First-principles data

Compound, Symmetry, System, Method, Remark, Result, observed
wurtzite ZnSe, P63mc, -, r2SCAN, -, rigidity modulus 30 GPa; Young's modulus 77 GPa, "ZnSe (F-43m): shear modulus = 29.1 GPa; ZnSe (cubic, F-43m): Young's modulus = 67.2 GPa"
Hf8CN4, No. 166, -, r2SCAN, -, formation energy from the elements -1.36 eV atom⁻¹, -
LiNiNbO4, P4322, -, HSE06, -, formation energy from the elements -2.30 eV atom⁻¹, -
intermetallic ThPt2Al2, No. 129, (112) face, the study of adsorption in HSE06 (starting from r2SCAN's structures), -, O adsorption energy (HSE06) -2.396 eV, -
GeSi7, No. 215, -, r2SCAN, -, ρ_calc 2.74 g/cm³; energy above the convex hull of competing phases 4 meV atom⁻¹; cohesive energy per atom 4.57 eV atom⁻¹, -
intermetallic Ti5Sn, No. 65, -, r2SCAN, -, total magnetic moment per atom 0.00 μ_B/atom, -
Ag16PbMg7O32, I-4, -, r2SCAN, -, total magnetic moment per atom 0.00 μ_B/atom, -
CaLaFeVO6, Pc, -, r2SCAN, -, formation energy from the elements -2.89 eV atom⁻¹, -
samarium palladium arsenide SmPd5As, No. 123, -, r2SCAN, -, bulk elastic modulus 141 GPa, -
CoCu3Al4, P4/mmm, -, r2SCAN, -, formation energy from the elements -0.30 eV atom⁻¹, -
Sr2Zr7O16, R-3, (11-23) surface, r2SCAN, -, ionization potential 6.53 eV, -
In4GeAs2Te, No. 121, -, r2SCAN+rVV10, -, formation energy from the elements -0.28 eV atom⁻¹, -
In2GeSe, No. 122, -, DD-RSH-CAM with spin-orbit coupling, -, computed band gap 0.45 eV, -
gallium tin telluride Ga2SnTe, No. 122, (110) face, the study of adsorption in HSE06+D4 (starting from r2SCAN's structures), at this coverage, energy change on hydrogen adsorption using the HSE06 hybrid functional with Grimme's D4 dispersion 0.12 eV, -
ruthenium silicide Ru5Si3, No. 55, (201) face, PBEsol, -, E_vac − EF 4.94 eV, -
Ba8AgZn7(CO3)8F16, P-6, -, r2SCAN, -, rigidity modulus 34 GPa; Young's modulus 87 GPa, -
Ti2VIn, Cmcm, -, r2SCAN, -, formation energy from the elements -0.17 eV atom⁻¹, -
intermetallic SrCaSn, No. 62, -, HSE06, -, V/N 35.3 Å³/atom, volume = 35.12 Å³/atom (diffraction)
silver telluride AgTe5, No. 63, -, r2SCAN+D4, -, formation energy from the elements 0.01 eV atom⁻¹, -
Mg4Cd8Zn4Te15S, No. 1, -, HSEsol, -, total magnetic moment per atom 0.00 μ_B/atom, -
silver indium gallium oxide Ag2InGaO4, No. 164, -, HSE06, -, computed band gap 1.76 eV, -
pyroxene CaZnGe2O6, -, -, "HSE06 with spin-orbit coupling where it matters, over all directions", -, average electron effective mass 0.36 m_e, -
Ag40Sb7BS32, No. 8, -, r2SCANh, -, formation energy from the elements -0.21 eV atom⁻¹, -
GaO, Imm2, -, r2SCAN+rVV10, -, V/N 15.1 Å³/atom, -
mercury zinc sulfide Hg3ZnS4, No. 121, -, DD-r2SCANH with spin-orbit coupling, -, Eg^dir − Eg (DD-r2SCANH) 0.00 eV, -
samarium sesquioxide, No. 71, -, HSE06, 4f levels left out, computed minimum direct band gap 4.91 eV; computed band gap with SOC 4.65 eV, "Sm2O3 (cubic, Ia-3): band gap = 5.0 eV"
indium tin selenide In4SnSe4, No. 205, sodium interstitial (Na_i), "the study of a defect (r2SCAN, against HSE06's band edges)", -, "E_form (mid-gap Fermi level, growth conditions favoring the defect) 0.03 eV; midgap interstitial formation energy E_form relative to the elemental phase -1.37 eV", -
Ga3O3(AsO4), R3m, -, r2SCAN+rVV10, -, V/N 11.4 Å³/atom, -
scandium osmium molybdenum oxide Sc15OsMo8O48, No. 42, -, HSE06, -, computed band gap 0.61 eV, -
zirconium tin oxide Zr3SnO8, No. 3, -, r2SCAN, -, V/N 12.3 Å³/atom, -
calcium cadmium phosphide CaCd2P2, No. 164, -, r2SCAN+rVV10, -, formation energy from the elements -0.72 eV atom⁻¹, -
vanadium nickel boride VNiB, No. 63, "(010) face, spin-unpolarized", r2SCAN, -, E_surf 3.08 J/m^2, -